Simulation summary

L12 Pd₃V, +2.4% biaxial strain in the (111) plane by DFT-PBEsol (remark: not the ground state) -> calculated energy band gap 0.0 eV
chalcopyrite CuBS₂, +3% biaxial strain in the (110) plane, other dimensions held by DFT (r2SCAN) -> calculated energy band gap 2.1 eV [experimental value: CuBS2 (I-42d): optical gap 3.61 eV (at an unstated temperature, by diffuse reflectance, on a powder)]
Cd3SbCl3 (Pm) by DD-PBE0 -> calculated energy band gap 1.9 eV
rock-salt lead selenide (Fm3̄m), +6.75% shear strain between [110] and [001] by GAM (remark: doubtful: the gap is so narrow that the bands may be crossed or inverted) -> calculated energy band gap 0.1 eV [experimental value: unstrained PbSe (cubic, Fm-3m): band gap 0.27 eV (300 K)]